Calculated properties

Ti4FeNi [#123] / PET-OMat-S (machine-learned potential) / elastic constant C44 62.38 GPa / Poisson's ratio (Hill average) 0.311 / longitudinal speed of sound in a polycrystal 6.114 km/s / transverse speed of sound in a polycrystal 3.199 km/s / elastic Debye temperature 438.3 K
tetragonal LaVO4 / r²SCAN / volume 15.2 Å³/atom; vs experimental value: LaVO4 (P21/c): volume = 13.90 Å³/atom (293 K, diffraction)
B5N4P [#82], +2.4% uniaxial strain parallel to [001] / r²SCAN / energy relative to the unstrained cell 7.124 meV/atom / uniaxial stress, positive in tension 14.07 GPa
SnSi5 [#119], +1.5% uniaxial strain parallel to [001] / r²SCAN / energy relative to the unstrained cell 1.786 meV/atom / uniaxial stress, positive in tension 1.742 GPa